DFT results

cubic SrF<sub>2</sub>
functional: optB86b-vdW
mean atomic volume: 16.3 Å³ per atom
lab value: volume 16.26 Å³/atom (diffraction)

NiAs-type PbPt
functional: PBE+D3
mean atomic volume: 22.2 Å³ per atom
lab value: volume 21.49 Å³/atom (diffraction)